Compound  Symmetry  System  Method  Remark  Result  experimental value
Fe2Pt4Ni3  C2/m  -  PBEsol  -  atomic volume 12.9 Å³/atom  -
Sn2As2Te5  P-3m1, #164  P on the Te site (PTe) (next to 3 As and 3 Sn), substitution level 1/20  optB86b-vdW  -  calculated energy gap between occupied and unoccupied states 0.000 eV  -
Ti3Ni4  R-3, #148  Rh on the Ni site (RhNi) (14-fold site), substitution level 1/16  HSE06  doubtful: it includes the strain energy of another functional's geometry  substitution energy E_sub -1.36 eV  -
LaAl3Ge2  P63/mmc, #194  neutral Al on the La site (AlLa), 48-atom supercell  rev-vdW-DF2  -  DOS near EF (about ±0.4 eV) 0.414 states/eV per atom  -
Sn3Ge2Si3  Pmm2, #25  neutral Sn on the Ge site (SnGe) (site 1 of 2), 32-atom supercell  HSE06  -  calculated energy gap between occupied and unoccupied states 0.181 eV  -
lacunar spinel V4GaSe8 (001) surface  F-43m, #216  10.0 Å thin film  PBEsol  -  total magnetic moment per atom 0.37 Bohr magnetons per atom  -
L12 VCo3  -  Al on the vanadium site (Al_V), substitution level 1/8  r2SCAN+rVV10  -  substitution energy E_sub -0.09 eV  -
RuFeP4 (110) surface  P2/m, #10  12.2 Å thin film  PBEsol  -  E_surf 1.73 J m⁻²  -
LaSnSe (100) surface  I4/mmm, #139  6.3 Å thin film  PBEsol  -  E_vac − EF 3.91 eV  -
RbPtO6I  P312  (11-20) surface, 5.2 Å film  MACE-MPA-0 (machine-learned potential)  -  E_surf 0.66 J m⁻²  -
Ag5PdAl  P1, #1  -  SevenNet-0 (machine-learned potential)  -  polycrystalline shear modulus in the Voigt-Reuss-Hill approximation 18.44 GPa; Young's modulus E in the Hill approximation 52.10 GPa; maximum phonon frequency at Γ (simulation cell) 205.0 cm⁻¹; energy relative to the composition-weighted average of Ag6Al and Pd6Al in their R-3 forms -41.45 meV per atom; Poisson's ratio (Hill) 0.412; polycrystalline longitudinal sound velocity 3.645 km s⁻¹  -
Nb8V2Mo  C2/m, #12  -  HSE06  -  calculated electronic band gap 0.00 eV  -
Ru2Zn11In  P1, #1  close dopant pair  r2SCAN+D3(BJ)-ATM+SOC  -  DOS near EF (about ±0.4 eV) 0.353 states/eV per atom  -
LaAuCu2  R3m, #160  -  MACE-MPA-0 (machine-learned potential)  -  polycrystalline shear modulus in the Voigt-Reuss-Hill approximation 24.36 GPa; Young's modulus E in the Hill approximation 66.27 GPa; elastic constant C11 122.1 GPa; elastic constant C12 61.59 GPa; elastic constant C13 59.22 GPa; elastic constant C33 108.0 GPa  -
yttrium orthoaluminate  Pmc21, #26  -  PBEsol  doubtful  me* 0.88 m_e  -
Ca2PtPd3Ga4  P-4m2, #115  neutral Ga on the Pd site (GaPd) (4-fold site), 30-atom supercell  HSE06  -  DOS near EF (about ±0.4 eV) 0.397 states/eV per atom  -
Y2Pd12BiSb  I4/mmm, #139  -  PET-OMAD-S (machine-learned potential)  -  formation energy -0.61 eV per atom  -
In5GaAl2N2P6  Cm, #8  -  GFN1-xTB (tight binding)  doubtful: it includes the strain energy of another functional's geometry  energy relative to the composition-weighted average of Ga3AlNP3 and In3AlNP3 in their R3m forms -64.70 meV per atom  -
In2PBi  I-42d, #122  As on the Bi site (AsBi), substitution level 1/8  vdW-DF-C09  doubtful: it includes the strain energy of another functional's geometry  substitution energy E_sub -0.44 eV  -
BeZnSeTe  Pmm2, #25  neutral Te vacancy (VTe), 32-atom simulation cell, with respect to the elemental phases  HSE06  -  formation enthalpy 2.95 eV  -
CdHg2Zn2Te5  R3m, #160  -  Stillinger-Weber (force field)  -  atomic volume 31.5 Å³/atom  -
Cr3GaC (110) surface  Cmcm, #63  5.4 Å thin film  r2SCAN  doubtful  total magnetic moment per atom 0.15 Bohr magnetons per atom  -
AuCu4  I4/m  (110) surface, 8.3 Å film  LDA  -  E_vac − EF 4.58 eV  -
monoclinic yttrium(III) oxide  -  Pb on the Y site (PbY) (site 2 of 3), substitution level 1/12  HSE06  -  lattice constant a 14.05 Å; unit-cell parameter b 3.487 Å; c lattice constant 8.606 Å; mean distance between the dopant and its 7 nearest neighbours 2.458 Å; relative change in mean atomic volume 1.190 %  -
cadmium(II) sulfide  Pmmn, #59  -  HSE06  -  calculated widest DOS gap near the Fermi level EF 2.202 eV; calculated energy gap between occupied and unoccupied states 2.202 eV  CdS (P63mc): band gap = 2.42 eV
MgIn5Se8  I-4m2, #119  neutral native Se interstitial (Se_i), 28-atom supercell  LDA  -  DOS near EF (about ±0.4 eV) 0.120 states/eV per atom  -
TaCoNi (100) surface  I4mm, #107  4.7 Å thin film  PBEsol+DMFT  -  maximum long-time d-shell magnetic moment in the paramagnetic phase 0.730 μ_B; largest instantaneous d-shell magnetic moment 1.546 μ_B; ratio of the quasiparticle effective mass to the band mass 2.023  -
AuAl8  I4/mmm  (001) surface, 8.0 Å film  HSE06  -  E_vac − EF 4.48 eV  -
Fe7Si (100) surface  I4/mmm, #139  5.9 Å thin film  HSE06  doubtful: it includes the strain energy of another functional's geometry  E_surf 2.02 J m⁻²  -
Y2Pd5Ge2  P4/mmm, #123  -  PBEsol  -  DOS near EF (about ±0.4 eV) 0.372 states/eV per atom  -
ZrTaPtGe2  Cm, #8  -  SevenNet-0 (machine-learned potential)  -  Debye temperature ΘD from the average sound velocity 172.6 K  -
6R-tantalum diselenide  -  Br on the Se site (BrSe) (site 1 of 4), substitution level 1/16  HSE06+D3(BJ)  doubtful: the cells may differ in a second way, such as a distortion that only some of them made, so their differences needn't come from the stated change  substitution energy E_sub -0.01 eV  -